Computed values

[GFN1-xTB (tight binding)] monoclinic In5BP6 [Cm]: mean atomic volume = 23.5 Å3/atom
[DFT-PBEsol] tetragonal hafnium titanium nitride (HfTi2N3) [I4/mmm]: density of states within about 0.2 eV of the Fermi energy = 0.361 states/eV per atom
[DFT-PBEsol] orthorhombic Ge3HfO8 [Immm], +0.75% uniaxial strain along [010]: reciprocal of the direction-averaged inverse hole effective mass = 1.519 m₀, strain energy = 0.503 meV/atom, axial stress under uniaxial loading (tensile positive) = 2.473 GPa
[DFT-PBEsol] monoclinic scandium gallium nitride (Sc3Ga2N5) [C2/m]: reciprocal of the direction-averaged inverse hole effective mass = 0.477 m₀
[MACE-MPA-0 (machine-learned potential)] triclinic MgCa2H4P2O10 [P-1]: mean atomic volume = 10.2 Å3/atom [measured: volume 9.77 Å³/atom (diffraction)]
[GFN1-xTB (tight binding)] Ge4Si5C5 [Cm], -1.2% uniaxial strain along [100]: calculated E_gap = 0.00 eV
[PET-OMat-S (machine-learned potential)] MnTe [P63/mmc], +0.75% shear strain between [0001] and [1-100] (remark: doubtful: it relaxed to a cell whose proportions differ from the given one's by over 8%): strain energy = 0.116 meV/atom, shear stress = 0.184 GPa
[DFT (r2SCAN)] monoclinic BaZrAl8 intermetallic [C2/m]: mean atomic volume = 20.7 Å3/atom
[HSE06@PBE] marcasite-type RuP2 [Pnnm], +3% uniaxial strain along [100]: calculated E_gap = 0.79 eV [measured: unstrained RuP2 (Pnnm): optical gap 0.8 eV (298 K)]
[SevenNet-0 (machine-learned potential)] IrCoSi2 [P21]: mean atomic volume = 12.4 Å3/atom
[EAM (force field)] tetragonal ZrTiCu2 intermetallic [P4mm]: stiffness matrix element C44 = 75.58 GPa
[DFT-PBEsol] TiTa2NbN4 [P2/m], at 1.5 GPa: density of states within about 0.2 eV of the Fermi energy = 0.429 states/eV per atom
[DFT (LDA)] trigonal ReMoS3Se [P3m1]: total magnetic moment per atom = 0.06 μ_B/atom
[HSEsol] tetragonal strontium manganese iron oxide (Sr2MnFeO6) [P4/mmm]: maximum local spin moment = 3.566 μ_B
[DFT-PBEsol] KNaSe [P4/nmm]: min. optical phonon freq. at Γ (imag. as negative) = 84.98 cm^-1, average high-frequency dielectric constant = 3.666, long-wavelength refractive index n_∞ averaged over polarisation directions = 1.915, birefringence Δn (n_e − n_o) = -0.001
[DFT-PBEsol] Zn3CdTe4 [P63mc]: lattice constant a = 8.704 angstrom, cell length c = 7.164 angstrom, density ρ = 5.786 g/cm^3, average nearest-neighbor distance = 2.651 angstrom